Simulation summary

Calculations on BrCu2Sb (R-3m) with r2SCAN yield a calculated band gap of 0.00 eV.

Calculations on silver tantalate (R-3c) with PBEsol yield a calculated band gap of 1.71 eV.

With GW (G0W0 from PBE), we obtain for AlInP2 (P-4m2) ([001] axis strained uniaxially by +1%) a calculated band gap of 2.21 eV. When Al0.5In0.5P (alloy, F-43m) is measured, the smallest direct gap is 2.69 eV (film, 5 K).

With HSE06@PBE, we obtain for GeSi7 (Amm2) (at 6 GPa) a calculated band gap of 0.95 eV.

Calculations on HfO2 (Pca21) (+1.6% uniaxial strain along [010]) with HSE06@PBE yield a calculated band gap of 6.28 eV. Experimentally, unstrained HfO2 (phase not stated) has a band gap of 5.8 eV (approximate value).

With r2SCAN, we obtain for lead scandium niobate (Pmm2) a calculated band gap of 2.65 eV. In the lab, Pb2ScNbO6 (alloy, Pm-3m) shows a band gap of 3.2 eV (optical absorption edge).

Calculations on Ba2HfO6Pb (P4/mmm) with r2SCAN yield a calculated band gap of 0.79 eV.

With PBE+D3(BJ), we obtain for CdHgO2 (P3m1) a calculated band gap of 0.00 eV.

Calculations on NaI (Pm-3m) with GW (G0W0 from PBEsol) yield a calculated band gap of 4.08 eV. When NaI (Fm-3m) is measured, the band gap is 5.9 eV.

With optB86b-vdW, we obtain for Sr2SbNbO6 (Pmm2) a calculated band gap of 0.00 eV.

Calculations on cadmium antimonide (Pbca) (+1.5% biaxial strain parallel to (001)) with LAK yield a calculated band gap of 0.36 eV. Experimentally, unstrained CdSb (Pbca) has a band gap of 0.5 eV.

Calculations on tin dioxide (P63mc) with PBE0@PBE yield a calculated band gap of 3.85 eV. Experimentally, SnO2 (phase not stated) has a band gap of 3.6 eV (macroscopic bulk).

Calculations on BaHfO6SrTi (F-43m) (-2.4% biaxial strain parallel to (001)) with r2SCAN yield a calculated band gap of 2.93 eV.

With PBE, we obtain for AgIn2 (R3m) a calculated band gap of 0.00 eV. In the lab, AgIn2 (C16, I4/mcm) shows a band gap of 0 eV (a metal, no gap).

With MS2, we obtain for rock-salt zinc oxide a calculated band gap of 0.70 eV. In experiments on ZnO (P63mc), the band gap is 3.37 eV (300 K).

Calculations on CdZn2S3 (R3) with HSE06@PBE yield a calculated band gap of 2.61 eV.

Calculations on ilmenite-type lithium niobate with HSE06@PBE yield a calculated band gap of 5.86 eV. Experimentally, LiNbO3 (R3c) has a band gap of 3.76 eV (powder, diffuse reflectance).

With PBE0@PBE, we obtain for MgO8W2Zn (P2) a calculated band gap of 5.56 eV.

With PBE, we obtain for Pb2SSe (R-3m) (+3% biaxial strain parallel to (0001)) a calculated band gap of 0.23 eV. As measured, unstrained PbS0.5Se0.5 (alloy, Fm-3m) has a band gap of 0.33 eV (300 K).

With PBEsol, we obtain for BaSbPO2 (P4/mmm) a calculated band gap of 0.00 eV.

Calculations on HfSe4Zr (P-4m2) with GW (G0W0 from PBE) yield a calculated band gap of 0.66 eV.

Calculations on Co3Pt2W5 (P4/mmm) with PBEsol yield a calculated band gap of 0.00 eV.

With B3LYP, we obtain for ScAlN2 (P-6m2) (+1.5% shear strain between [1-100] and [0001]) a calculated band gap of 3.52 eV.

Calculations on As3In4Sb (Pc) with r2SCAN yield a calculated band gap of 0.00 eV.